{"compound": "Al8P5As3", "space_group": "Amm2", "method": "DFT-LDA", "hole effective mass (harmonic mean over directions) [m_0]": 0.314}
{"compound": "Rh4Zn3Sn", "space_group": "I4/mmm", "method": "PET-MAD-S 1.6 (machine-learned potential)", "ΔHf [eV per atom]": -0.53}
{"compound": "NiPdPtFe5", "space_group": "Amm2", "system": "+1% biaxial strain in the (001) plane", "method": "r²SCAN", "calculated band gap Eg [eV]": 0.00}
{"compound": "CuSbSn", "space_group": "R-3m", "method": "PET-OMat-S (machine-learned potential)", "remark": "doubtful: it relaxed to a cell whose proportions differ from the given one's by over 8%", "mean atomic volume [Å^3/atom]": 23.4}
{"compound": "Sc2MgS4", "space_group": "R-3m", "method": "rev-vdW-DF2", "me* [m_0]": 1.42}
{"compound": "Si5Ge6C", "space_group": "P3m1", "method": "MS2", "optical reflectance for 589 nm light [%]": 36.41, "optical constant n at 589 nm": 4.011, "k (589 nm)": 0.346, "optical constant n at 193 nm": 1.134, "k (193 nm)": 2.842}
{"compound": "PdK2", "space_group": "P6/mmm", "method": "r²SCAN", "N(E) within ~0.2 eV of EF [states/eV per atom]": 0.332, "mean Fermi velocity ⟨vF⟩ [10⁵ m/s]": 6.744, "G_Hill [GPa]": 2.71, "E_VRH [GPa]": 7.72, "elastic stiffness c11 [GPa]": 26.08, "elastic stiffness c12 [GPa]": 24.14}
{"compound": "Ag3SeO3F3", "space_group": "R3", "method": "r²SCAN", "calculated band gap Eg [eV]": 0.00}
{"compound": "Tl2BaSe2O8", "space_group": "R-3m", "system": "+5.4% shear strain between [0001] and [11-20]", "method": "DD-r2SCANH", "calculated band gap Eg [eV]": 6.82}
{"compound": "CdZnCe", "space_group": "P63/mmc", "method": "SevenNet-l3i5 (machine-learned potential)", "remark": "without LO-TO splitting", "highest-frequency Γ mode without LO–TO splitting [1/cm]": 139}
{"compound": "Y2O2Te", "space_group": "I4/mmm", "system": "-1% biaxial strain in the (110) plane", "method": "HSE", "calculated band gap Eg [eV]": 1.67}
{"compound": "SiO2", "space_group": "Ama2", "system": "at 12 GPa", "method": "HSE", "calculated band gap Eg [eV]": 8.33, "lab value": "SiO2 (hexagonal, P3121) at ambient pressure: band gap = 8.9 eV (direct)"}
{"compound": "AuRuSc2", "space_group": "P42/mmc", "method": "PET-OMAD-S (machine-learned potential)", "ΔHf [eV per atom]": -0.72}
{"compound": "Mo2NbSe4Te2", "space_group": "P-6m2", "method": "SCAN+rVV10", "mean atomic volume [Å^3/atom]": 23.1}
{"compound": "SnGe2SeTe2", "space_group": "Cm", "system": "-0.75% uniaxial strain along [010]", "method": "r²SCAN", "a-axis lattice constant [Å]": 18.67, "lattice parameter b [Å]": 4.172, "c [Å]": 4.419, "mass per unit volume [g/cm³]": 5.846, "⟨dNN⟩ [Å]": 2.743, "d_min(Ge–first shell) [Å]": 2.629}
{"compound": "Cr2NbWN4", "space_group": "P3m1", "system": "-0.8% biaxial strain in the (0001) plane", "method": "r²SCAN", "strain along the (0001) plane normal [%]": 0.646}
{"compound": "Ni2PdPt2Co3", "space_group": "Pmmm", "method": "DFT-LDA", "remark": "doubtful: it includes the strain energy of another functional's geometry", "ΔHf [eV per atom]": -0.01}
{"compound": "ZnCd3STeSe2", "space_group": "Amm2", "method": "GGA-PBEsol", "bulk modulus K [GPa]": 51}
{"compound": "Y3Sb2Te", "space_group": "P-3m1", "method": "MACE-MPA-0 (machine-learned potential)", "bulk modulus K [GPa]": 57}
{"compound": "Cr2TaZrC4", "space_group": "P2/m", "system": "on the lattice of Cr2TaNbC4", "method": "MACE-MPA-0 (machine-learned potential)", "G_Hill [GPa]": 168.9, "E_VRH [GPa]": 430.8, "νH": 0.275, "polycrystalline P-wave velocity [km s⁻¹]": 7.788, "speed of sound (shear waves, polycrystal) [km s⁻¹]": 4.337, "θD from the mean sound velocity [K]": 671.7}
{"compound": "Hf7TaN4", "space_group": "P3m1", "method": "MACE-MPA-0 (machine-learned potential)", "G_Hill [GPa]": 97.53, "E_VRH [GPa]": 252.2, "elastic stiffness c11 [GPa]": 368.3, "elastic stiffness c12 [GPa]": 125.5, "elastic stiffness c13 [GPa]": 121.6, "elastic stiffness c33 [GPa]": 351.3}
{"compound": "Al2Li3La", "space_group": "P6/mmm", "method": "HSE", "remark": "doubtful: the cells may differ in a second way, such as a distortion that only some of them made, so their differences needn't come from the stated change", "N(E) within ~0.2 eV of EF [states/eV per atom]": 0.507}
{"compound": "1T-PtSe2", "space_group": "P-3m1", "system": "+1.5% biaxial strain in the (0001) plane", "method": "r²SCAN", "N(E) within ~0.2 eV of EF [states/eV per atom]": 0.215, "mean Fermi velocity ⟨vF⟩ [10⁵ m/s]": 3.836}
{"compound": "CuNiPdY3Si3", "space_group": "P-6", "system": "+2.4% biaxial strain in the (0001) plane, other dimensions held", "method": "r²SCAN", "⟨dNN⟩ [Å]": 2.691, "d_min(Pd–first shell) [Å]": 2.826, "largest Pd–ligand distance in the first coordination shell [Å]": 2.890}
{"compound": "AlLuZnSe4", "space_group": "I-4", "system": "at 2 GPa", "method": "r²SCAN", "strong optical absorption onset E_onset at 10 μm⁻¹ [eV]": 3.159, "optical reflectance for 589 nm light [%]": 25.52, "optical constant n at 589 nm": 3.042, "k (589 nm)": 0.000, "optical constant n at 193 nm": 2.049, "k (193 nm)": 2.262}
{"compound": "rock-salt VN", "system": "at 16 GPa", "method": "GGA-PBEsol", "mean atomic volume [Å^3/atom]": 8.1, "lab value": "VN (Fm-3m) at ambient pressure: volume = 8.77 Å³/atom (diffraction)"}
{"compound": "PdAu2Co", "space_group": "P4/mmm", "method": "GGA-PBEsol", "magnetocrystalline anisotropy energy density (positive for an easy axis) [MJ/m³]": -0.904, "element-resolved orbital moment for the most magnetic element [Bohr magnetons]": 0.055, "νH": 0.375, "polycrystalline P-wave velocity [km s⁻¹]": 4.066, "speed of sound (shear waves, polycrystal) [km s⁻¹]": 1.817, "θD from the mean sound velocity [K]": 248.7}
{"compound": "AuInS2", "space_group": "P42/m", "method": "DFT-LDA", "calculated band gap Eg [eV]": 2.53}
{"compound": "HfPd2Se6", "space_group": "C2/m", "method": "r2SCAN+rVV10", "mass per unit volume [g/cm³]": 6.885, "⟨dNN⟩ [Å]": 2.529, "a-axis lattice constant [Å]": 12.21, "lattice parameter b [Å]": 3.709, "c [Å]": 10.34, "lattice angle β of the conventional cell [°]": 117.1}
{"compound": "AlGaInSb3", "space_group": "P1", "system": "P1 order", "method": "SevenNet-0 (machine-learned potential)", "mean atomic volume [Å^3/atom]": 28.0}
{"compound": "scheelite-type WPbO4", "system": "-0.5% uniaxial strain along [001]", "method": "HSEsol", "calculated band gap Eg [eV]": 4.43, "lab value": "unstrained WPbO4 (I41/a): band gap = 4.7 eV (thermoluminescence and photocurrent)"}
{"compound": "CuAuRb2Te2", "space_group": "C2/m", "method": "r²SCAN", "me* [m_0]": 0.34}